{"compound": "CaB2C6", "space_group": "P6/mmm", "method": "r²SCAN+rVV10", "density [g/cm³]": 2.17, "energy above competing phases [meV/atom]": 38, "cohesive energy [eV/atom]": 6.99, "states at Fermi level [per eV per atom]": 0.04}
{"compound": "BiKCs2", "space_group": "P6_3/mmc", "method": "DFT (r2SCAN)", "energy of formation [eV/atom]": -0.52}
{"compound": "rutile TiO2", "method": "derived from G0W0 from r²SCAN", "computed band gap by G0W0 [eV]": 3.38, "experiment": "band gap = 3.0 eV (rutile, direct)"}
{"compound": "Si7PH7", "space_group": "P1", "method": "r²SCAN+rVV10", "density-of-states mass of the electrons [mₑ]": 1.80, "electron mass in the lightest direction [mₑ]": 0.14, "electron mass in the heaviest direction [mₑ]": 10.22, "electrons' distance to the next band at their edge [eV]": 0.54, "density-of-states mass of the holes [mₑ]": 0.94, "hole mass in the lightest direction [mₑ]": 0.16}
{"compound": "CoDy2As2", "space_group": "P6_3/mmc", "method": "DFT (r2SCAN)", "energy of formation [eV/atom]": -1.25}
{"compound": "Ca4AsCl5", "space_group": "R-3m", "method": "r²SCAN with independent particles and HSE06's gap, where absorption reaches 1 per μm", "photon energy at which absorption reaches 1 per μm [eV]": 3.12}
{"compound": "RhCuO2", "space_group": "R-3m", "system": "temperature: 300", "method": "Boltzmann equation in PET-MAD (on a structure that the potential relaxed and DFT didn't)", "mean lattice thermal conductivity at 300 K by the Boltzmann equation in a learned potential [W/(m K)]": 54.00, "lattice thermal conductivity in its best direction at 300 K by the Boltzmann equation in a learned potential [W/(m K)]": 54.80, "lattice thermal conductivity in its worst direction at 300 K by the Boltzmann equation in a learned potential [W/(m K)]": 53.6, "ratio of the best direction's lattice thermal conductivity to the worst's at 300 K by the Boltzmann equation in a learned potential": 1.02, "mean lattice thermal conductivity with one isotope of each element at 300 K by the Boltzmann equation in a learned potential [W/(m K)]": 55.60, "mean width of the phonons, as a share of their frequency, at 300 K by the Boltzmann equation in a learned potential [%]": 3.2}
{"compound": "Ni2PrSi2", "space_group": "I4/mmm", "system": "(001)-oriented surface, non-spin-polarized", "method": "DFT (r2SCAN)", "surface energy [J/m2]": 1.61}
{"compound": "NbTaTe2I2", "space_group": "C2/m", "method": "r²SCAN+rVV10", "volume [Å³/atom]": 29.0}
{"compound": "In2CdTe4", "space_group": "I4/m", "method": "hybrid DFT (HSE06)", "computed least direct gap [eV]": 1.20, "experiment": "In2CdTe4 (I-4): smallest direct gap = 1.25 eV"}
{"compound": "InLu2", "space_group": "P6_3/mmc", "method": "DFT (r2SCAN)", "density [g/cm³]": 9.91, "energy above competing phases [meV/atom]": -10, "cohesive energy [eV/atom]": 4.10, "states at Fermi level [per eV per atom]": 0.93}
{"compound": "Si7AsH7", "space_group": "Pm", "method": "r²SCAN+rVV10", "net moment [μB/atom]": 0.00}
{"compound": "TiAsTe", "space_group": "Immm", "method": "rev-vdW-DF2", "volume [Å³/atom]": 20.2, "experiment": "volume = 20.00 Å³/atom (153 K, diffraction)"}
{"compound": "Sc2SrS4", "space_group": "Cmcm", "method": "hybrid DFT (HSE06)", "computed band gap [eV]": 1.84}
{"compound": "CaZnS4C4N4", "space_group": "P-1", "method": "DD-r²SCANH with spin-orbit coupling", "excess of the least direct gap over the band gap by DD-r2SCANH [eV]": 0.04}
{"compound": "ScZn2KTe4", "space_group": "C2/m", "method": "DFT (r2SCAN)", "electronic permittivity": 6.80, "lowest optical vibration [cm⁻¹]": 48, "highest vibration at Γ, with the longitudinal shift [cm⁻¹]": 250, "largest principal refractive index": 2.81, "largest principal Born charge of Sc [e]": 5.08}
{"compound": "CdRbBO3", "space_group": "P2_13", "method": "a calculation of effective masses (r²SCAN on HSE06's structure, without spin-orbit coupling)", "mean hole mass [mₑ]": 3.41, "density-of-states mass of the electrons [mₑ]": 0.41, "electron mass in the lightest direction [mₑ]": 0.41, "electron mass in the heaviest direction [mₑ]": 0.41, "electrons' distance to the next band at their edge [eV]": 3.24, "density-of-states mass of the holes [mₑ]": 13.90}
{"compound": "MgBaTe2", "space_group": "R-3m", "method": "r²SCAN+rVV10", "energy of formation [eV/atom]": -1.48}
{"compound": "In2MoS2", "space_group": "P-3m1", "method": "r²SCAN+rVV10", "energy of formation [eV/atom]": -0.58}
{"compound": "Li3Tc2Si4", "space_group": "P-3m1", "method": "DFT-PBEsol", "energy of formation [eV/atom]": -0.28}
{"compound": "Zn3NaBO5", "space_group": "P1", "method": "DFT (r2SCAN)", "hole mass in the heaviest direction [mₑ]": 9.16, "holes' distance to the next band at their edge [eV]": 0.20, "electrons' least distance to the next band, among the states near their edge [eV]": 4.19, "holes' least distance to the next band, among the states near their edge [eV]": 0.02}
{"compound": "TiTa4C3", "space_group": "R-3m", "method": "DFT (r2SCAN)", "net moment [μB/atom]": 0.00}
{"compound": "ThPtGa", "space_group": "P-62m", "method": "phonons alone in PBEsol, at 300 K", "mean free path of electrons at 300 K [nm]": 8.6}
{"compound": "Pt3Hg2Pb", "space_group": "P6/mmm", "method": "HSE06, intrinsic part, bands filled at 300 K", "spin Hall conductivity in HSE06 [ħ/e S/cm]": 237, "spin Hall conductivity in HSE06 with the spin along its own flow [ħ/e S/cm]": 240}
{"compound": "TcAlB", "space_group": "Cmcm", "method": "DFT (r2SCAN)", "net moment [μB/atom]": 0.00}
{"compound": "TiNbSbO6", "space_group": "P21/c", "method": "r²SCAN with independent particles and HSE06's gap, at long wavelengths", "long-wave birefringence by independent particles": 0.173, "long-wave refractive index by independent particles": 2.48}
{"compound": "Nb3TiO6", "space_group": "R-3", "method": "r²SCAN+U, harmonic", "mean phonon frequency by r2SCAN+U [cm⁻¹]": 368, "top of the phonon spectrum by r2SCAN+U [cm⁻¹]": 752, "zero-point energy by r2SCAN+U [meV per atom]": 68.5}
{"compound": "AuLiSe", "space_group": "Fddd", "method": "r²SCAN+rVV10", "lowest optical vibration at Γ [cm⁻¹]": 7, "highest vibration at Γ, with the longitudinal shift [cm⁻¹]": 343}
{"compound": "NbH", "space_group": "Cccm", "method": "DFT (r2SCAN)", "phonon-limited resistivity at 300 K along the best direction in r2SCAN [μΩ cm]": 8.75, "ratio of the highest to the lowest resistivity by direction in r2SCAN": 1.19, "phonon-limited resistivity at 77 K by Ziman's formula in r2SCAN [μΩ cm]": 1.18, "rise of the phonon-limited resistivity with temperature at 300 K [% per K]": 0.38, "Drude lifetime of the electrons at 300 K in r2SCAN [fs]": 16.0, "plasma energy in r2SCAN [eV]": 5.73}
{"compound": "CaGe2S2", "space_group": "P-3m1", "method": "DFT (r2SCAN)", "volume [Å³/atom]": 24.4}
{"compound": "CaCsBr3", "space_group": "P6_3/mmc", "method": "r²SCAN+rVV10", "density [g/cm³]": 3.78, "energy above competing phases [meV/atom]": 30, "cohesive energy [eV/atom]": 3.71, "experiment": "CaCsBr3 (Pm-3m): density = 3.72 g/cm³ (Eu2+-doped)"}
{"compound": "NbKO3", "space_group": "R-3", "method": "DFT (r2SCAN)", "energy of formation [eV/atom]": -2.75, "experiment": "NbKO3 (orthorhombic perovskite, Amm2): formation enthalpy = -1336 kJ/mol (powder, 298 K, oxide melt solution calorimetry with thermochemical cycle)"}